Calculated properties

tetragonal potassium uranate in I4/mmm, no. 139, under biaxial strain of +2% in the (100) plane / PBEsol / volume: 18.1 Å³/atom; vs experiment: unstrained K2UO4 (I4/mmm): volume 17.62 Å³/atom (diffraction)
ScSeCl7 in P1, on the lattice of AlSeCl7 / rev-vdW-DF2 (remark: doubtful) / mean electron mass: 2.92 m_e
trigonal ordered Sc2Ni3Si0.5Ge0.5 in P-3m1, no. 164, -0.8% [11-20] uniaxial strain / r²SCAN / lattice constant a: 4.979 Å / lattice constant c: 7.760 Å / density: 6.337 g/cm³ / mean distance to the nearest neighbour: 2.527 Å / shortest distance from Ge to its first shell of neighbours: 2.456 Å / longest distance from Ge to its first shell of neighbours: 2.460 Å
orthorhombic Mn2Fe3Sn3 in Pmmm, no. 47, at the lattice parameters of Mn2Fe3Ga3 / r²SCAN / net moment: 1.54 μB/atom
trigonal ZrAs2O6F2 in P-3m1, no. 164 / SevenNet-0+D3(BJ) (machine-learned potential) / volume: 15.7 Å³/atom
trigonal ordered Cd0.375Mg0.625S0.5Se0.5 in P3m1, no. 156 / r²SCAN / density: 3.687 g/cm³ / mean distance to the nearest neighbour: 2.518 Å / lattice constant a: 4.159 Å / lattice constant c: 27.15 Å / mean distance from the Mg site to its 4 nearest neighbours: 2.524 Å
VMnFeGa in F-43m, +3.6% uniaxial strain along [111] / MS-B86bl (remark: doubtful) / density of states within about 0.2 eV of the Fermi level: 0.589 states/eV per atom / mean Fermi velocity: 1.941 10⁵ m/s / spin polarisation near the Fermi level: -93.24 % / largest spin moment on one atom: 1.331 μB
monoclinic C4HP5 in P21/c, no. 14 / r2SCAN+D3(BJ) / density: 1.903 g/cm³ / mean distance to the nearest neighbour: 1.515 Å / lattice constant a: 7.955 Å / lattice constant b: 9.657 Å / lattice constant c: 9.265 Å / β of the conventional cell: 90.30 °